How well do first-principles methods describe YbNbO4 (C2/c)?

Band gap. Calculations give 0.00 eV with GGA-PBE, 0.90 eV with r²SCAN and 4.53 eV with HSE. In the lab it is 4.9 eV (monoclinic fergusonite, powder, UV-vis diffuse reflectance).